LAK predicts that PbF2 (space group P4_12_12) has a V/N of 18.0 Å3/atom. When PbF2 (Fm-3m) is measured, the volume is 17.46 Å³/atom (diffraction).
DFT-PBEsol predicts that β-Ge3N4 (space group P6_3/m) has a V/N of 12.4 Å3/atom.
RPBE predicts that Ba2ZrHfO6 (space group P4/mmm) has a formation energy per atom of -3.29 eV per atom.
DFT-r2SCAN predicts that a 2D sheet of Cd2SSe has a calculated band-gap energy of 0.84 eV.
SevenNet-l3i5 (machine-learned potential) gives CuInS2 (space group P6_3/mmc) a c44 of 3.86 GPa and a VRH Poisson's ratio of 0.391.
DFT-PBE predicts that In2PAs (space group P-4m2) (under 4 GPa) has a V/N of 26.2 Å3/atom.
DFT-r2SCAN predicts that AuCu2Sn (space group Pmmn) has a distance from tin to the furthest atom in its first coordination sphere of 2.957 Å.
GFN1-xTB (tight binding) predicts that NbWMo2S8 (space group Pmm2) (remark: doubtful: it relaxed to a cell whose proportions differ from the given one's by over 8%) has a B0 of 54 GPa.
MACE-MPA-0+D3(BJ) (machine-learned potential) gives InGa3Se2S2 (space group P3m1) a V/N of 24.7 Å3/atom.
DFT-PBEsol predicts that Hf3ZrO8 (space group I-42m) (+1% uniaxial strain along [001]) has an E_strain of 0.881 meV per atom and a σ_uniaxial (tensile > 0) of 3.002 GPa.
DFT-PBEsol gives calcite-type ScBO3 (at the lattice parameters of InBO3) a calculated band-gap energy of 4.02 eV.
PET-OMAD-S (machine-learned potential) gives SnGe2Pb2 (space group R3m) a B0 of 39 GPa.
DFT-PBE predicts that Sc2Si2O7 (space group C2/m) (at the lattice parameters of Lu2Si2O7) (remark: doubtful) has a reciprocal of the direction-averaged inverse hole effective mass of 2.132 m_e.
DFT-PBEsol predicts that layered Li2MnO3 (space group C2/m) (-1.5% uniaxial strain along [100]) (remark: not the ground state) has a lattice constant a of 4.820 Å, a length of lattice vector b of 8.496 Å, a unit-cell parameter c of 4.977 Å, a density ρ of 4.025 g/cc, an average nearest-neighbor distance of 1.931 Å and a shortest O–neighbor distance in the first coordination shell of 1.886 Å. In the lab, Li2MnO3 (C2/m) shows a = 4.938, b = 8.542, c = 5.032 Å (synchrotron powder XRD, on the paper's own axes). In the lab, unstrained Li2MnO3 (monoclinic, C2/m) shows a density of 3.9 g/cm³.
r2SCAN+rVV10 predicts that TaWMo2C4 (space group P-6m2) has a N(E) within ~0.2 eV of EF of 0.283 states/eV per atom.
DFT-PBEsol gives Li2PdPbO4 (space group I-4m2) a N(E) within ~0.2 eV of EF of 0.209 states/eV per atom.